Calculated properties

r²SCAN+rVV10 run on Li2ReO3 in R-3c finished: V/N = 8.7 Å³ per atom [lab value: Li2ReO3 (R3c): volume 8.79 Å³/atom (diffraction)]
r2SCAN run on Li1 Nd1 S1 Se1(0001) surface in R3m, no. 160, another cut (remark: may be polar) finished: surface energy per unit area = 0.87 J m⁻²
r2SCAN run on Eu1 Ga2 in Immm, no. 71 finished: shear modulus of elasticity = 30 GPa, Young modulus = 75 GPa
r2SCAN run on Hf1 O6 Si1 Sr2 in Fm-3m, no. 225 finished: V/N = 11.6 Å³ per atom
PBE run on Cr1 Ir1 O4 in P-421m, no. 113 finished: shear modulus of elasticity = 108 GPa, Young modulus = 282 GPa
r²SCAN+U run on Li5Fe3O8 in F222 finished: ρ = 3.94 g/cm^3, signed distance to the hull of all other phases (positive above) = 13 meV atom⁻¹
r2SCAN run on F6 Li1 Ru1 in R-3, no. 148, bands: r2scan finished: W (frontier d-orbital bandwidth) = 0.38 eV, t_max (frontier d bands) = 0.042 eV, variation in orbital energy among the frontier d orbitals = 0.02 eV
PBEsol run on Lu4Hf3N4S6 in Pm finished: magnetization M = 0.00 μB per atom
r²SCAN+rVV10 run on Cu2 K1 Nb1 S4 in Ama2, no. 40 finished: V/N = 22.8 Å³ per atom
r2SCAN run on Br6 Rb1 V1 W1 in P3m1, no. 156 finished: enthalpy of formation = -1.11 eV/atom
r²SCAN+rVV10 run on Ba1 F6 Ge1 Zn1 in P21/m, no. 11 finished: V/N = 14.6 Å³ per atom
r²SCAN+rVV10 run on K6 Po2 Te1 in P-62m, no. 189 finished: ρ = 3.46 g/cm^3, signed distance to the hull of all other phases (positive above) = -1 meV atom⁻¹, cohesive energy per atom = 2.55 eV/atom
r2SCAN run on Mn2 P2 Rh1 in P-4m2, no. 115 finished: V/N = 14.2 Å³ per atom
r2SCAN run on Co5 La1 P3 in Cmcm, no. 63 finished: ρ = 7.42 g/cm^3, signed distance to the hull of all other phases (positive above) = -5 meV atom⁻¹, cohesive energy per atom = 4.91 eV/atom, Fermi-level density of states = 0.43 per eV per atom [lab value: density 7.22 g/cm³ (X-ray density, X-ray diffraction)]
r2SCAN run on BaHfN2 in P4/nmm finished: V/N = 17.9 Å³ per atom
HSE06 run on P1 Ru1 Se1 in P21/c, no. 14 finished: calculated minimum direct energy gap = 1.49 eV